Computed values

We ran PBE0 on orthorhombic Th$_2$S$_3$ [Pnma, No. 62] and found that its volume per atom is 23.2 Å3/atom. In the lab, it shows a volume of 23.61 Å³/atom (diffraction).
When spinel CdCr2Se4 [Fd-3m] is calculated with BEEF-vdW, the volume per atom is 23.5 Å3/atom. In the lab, CdCr2Se4 (Fd-3m) shows a volume of 22.07 Å³/atom (diffraction).
We ran RPBE on 2H-MoSe$_2$ [P6$_3$/mmc, No. 194] (remark: it relaxed far from the starting structure) and found that its volume per atom is 28.3 Å3/atom.
We ran PET-OMat (a learned potential that was trained on PBE), at its own relaxed structure and not DFT's on tetragonal LuAg$_2$ [I4/mmm, No. 139] and found that its volume per atom is 20.5 Å3/atom.
When δ-Y$_2$S$_3$ [P2$_1$/m, No. 11] is calculated with r2SCANh, the volume per atom is 23.9 Å3/atom. In experiments on Y2S3 (P21/m), the volume is 23.57 Å³/atom (293 K, diffraction).
When rhombohedral GdFe$_3$(BO$_3$)$_4$ [R32, No. 155] is calculated with revPBE, the volume per atom is 10.6 Å3/atom. In the lab, GdFe3(BO3)4 (R32) shows a volume of 9.87 Å³/atom (297 K, diffraction).
When ErPO4 [I41/amd] is calculated with rVV10, the volume per atom is 12.0 Å3/atom. Experimentally, ErPO4 (I41/amd) has a volume of 11.73 Å³/atom (diffraction).
We ran r2SCAN0 on cubic AlSb [F-43m, No. 216] and found that its volume per atom is 29.0 Å3/atom. As measured, AlSb (F-43m) has a volume of 28.86 Å³/atom (diffraction).